## Sr2CuInO3S (P4/nmm, No. 129)
HSE06 results
a-axis lattice constant: 4.092 angstrom
c lattice constant: 15.55 angstrom
density ρ: 5.532 g/cm³
average distance from each atom to its closest neighbor: 2.265 angstrom
observed: a = 4.092 Å (powder XRD)

## zirconium titanium oxide Zr3TiO (Pm-3m, No. 221)
HSE06 results
remark: without LO-TO splitting
maximum zone-center phonon frequency (no LO-TO splitting): 499 cm^-1

## Cd3HgSe2STe (Cm, No. 8)
Stillinger-Weber (force field) results
arithmetic mean of the Voigt and Reuss shear moduli: 26.47 GPa
Young's modulus (Voigt–Reuss–Hill average): 67.80 GPa
ω_max(Γ) of the simulation cell: 347.5 cm^-1
excess enthalpy over a mechanical mixture of Cm Cd3HgSe3Te and Cm Cd3HgS3Te: 5.117 meV/atom
ν_VRH: 0.281
aggregate compressional wave velocity VP: 3.727 km s⁻¹

## TiPd2 (Immm)
PBEsol results
K0: 184 GPa

## Ba2Ca2Sb2O (I4/mmm, No. 139)
PBEsol results
theoretical direct band gap: 0.298 eV

## silver indium fluoride Ag5InF8 (I-4, No. 82)
SevenNet-0 (machine-learned potential) results
elastic stiffness constant C44: 3.35 GPa
ν_VRH: 0.443

## BaCaZnCd (F-43m), on the lattice of BaCaZnIn
optB88-vdW results
theoretical E_gap: 0.0 eV

## beta-Al2TiO5, under biaxial strain of -0.75% in the (100) plane
r2SCAN+D3(BJ)-ATM results
relative permittivity εr (electronic contribution, averaged over directions): 3.848
n_avg (long-wavelength limit, mean over directions): 1.962
observed: unstrained Al2TiO5 (Cmcm): refractive index 2.06 (at 589 nm, greatest principal value)

## intermetallic Y3Ir2CuAl3 (P-62m, No. 189), at the lattice parameters of Y3Ni2CuAl3
PBEsol results
ρ(300 K): 26 μΩ-cm

## MoSeTe (R3m, No. 160), under biaxial strain of +1.5% in the (0001) plane
vdW-DF-cx results
theoretical direct band gap: 1.231 eV

## intermetallic ZrAuGa (P63/mmc, No. 194)
WC results
remark: doubtful: it includes the strain energy of another functional's geometry
E − E(F-43m): -36.69 meV/atom

## SrSeS (Cmcm)
HSE06+D3 results
volume per atom: 28 Å³/atom

## ordered RuGa0.5Al0.5 (P4/mmm, No. 123)
r2SCAN results
density ρ: 9.272 g/cm³
average distance from each atom to its closest neighbor: 2.590 angstrom
a-axis lattice constant: 2.992 angstrom
c lattice constant: 5.977 angstrom
avg. NN distance at the Ru site (8 neighbors): 2.590 angstrom

## scandium gallium aluminum nitride ScGaAl2N4 (Pmm2, No. 25)
LDA results
relative permittivity εr (electronic contribution, averaged over directions): 5.635
n_avg (long-wavelength limit, mean over directions): 2.374

## L10 NiFe, applied [001]–[100] shear of +3.6%
PBEsol results
lowest Γ-point phonon frequency excluding acoustic modes (imaginary reported as negative): 206.2 cm^-1

## magnesium tin telluride MgSnTe2 (R-3m, No. 166), under an applied pressure of 1.5 GPa
r2SCAN results
volumetric change: -2.972 %

## calcium hafnium zirconium antimonide Ca2HfZrSb4 (P2/m, No. 10)
MS-PBEl results
DOS near EF (about ±0.4 eV): 0.259 states/eV per atom

## intermetallic SrMgTiPt2 (I-4m2, No. 119)
HSE06 results
K0: 92 GPa

## LaAgOSe (P4/nmm, No. 129), uniaxial strain ∥ [001]: +2%
vdW-DF2 results
total energy per atom referenced to zero strain: 1.457 meV/atom
applied uniaxial stress (σ > 0 for tension): 1.095 GPa

## cobalt nickel silicide Co3NiSi8 (Pm-3m, No. 221), under biaxial strain of +3% in the (110) plane
HSE06 results
volume per atom: 13 Å³/atom

## NaBC (P63/mmc)
PBEsol results
remark: doubtful
relative permittivity εr (electronic contribution, averaged over directions): 8.777
n_avg (long-wavelength limit, mean over directions): 2.963

## intermetallic MgCu2In (Fm-3m, No. 225)
PET-OMAD-S (machine-learned potential) results
K0: 88 GPa

## NaCaBN2 (I-4m2, No. 119)
PET-MAD-S 1.6 (machine-learned potential) results
volume per atom: 18 Å³/atom

## intermetallic AlZn3 (Pm-3m, No. 221), at the lattice parameters of AlPd3
PBEsol results
remark: without LO-TO splitting
maximum zone-center phonon frequency (no LO-TO splitting): 259 cm^-1

## Ag2ScInS4 (I-4)
PBEsol results
harmonic mean of the directional hole effective masses: 1.985 m_e
arithmetic mean of the Voigt and Reuss shear moduli: 11.50 GPa
Young's modulus (Voigt–Reuss–Hill average): 32.54 GPa
ω_max(Γ) of the simulation cell: 347.9 cm^-1
excess enthalpy over a mechanical mixture of I-42d AgInS2 and I-42d AgScS2: 7.521 meV/atom
ν_VRH: 0.415

## intermetallic MgPd3Pt2 (P-3m1, No. 164)
GAM results
remark: without LO-TO splitting
maximum zone-center phonon frequency (no LO-TO splitting): 257 cm^-1

## SrLaAgGe (F-43m)
r2SCAN-L results
volume per atom: 28 Å³/atom

## Ca3BrCl5 (Amm2, No. 38)
optB88-vdW results
conduction-band effective mass: 0.95 m_e

## PtCu3 (Pm-3m)
HSE06 results
E_f: -0.2 eV atom⁻¹
observed: formation enthalpy -43.2 kJ/mol

## scandium ruthenium cobalt carbide ScRuCo2C (P4/mmm, No. 123), +2% biaxial strain in (001), no Poisson relaxation
r2SCAN results
remark: without LO-TO splitting
maximum zone-center phonon frequency (no LO-TO splitting): 572 cm^-1

## intermetallic ZrPt7 (Fm-3m, No. 225)
r2SCAN results
density ρ: 19.13 g/cm³
average distance from each atom to its closest neighbor: 2.817 angstrom
a-axis lattice constant: 7.968 angstrom
avg. NN distance at the Zr site (12 neighbors): 2.817 angstrom

## intermetallic Nb3Pd (Pm-3n, No. 223)
optPBE-vdW results
DOS near EF (about ±0.4 eV): 1.151 states/eV per atom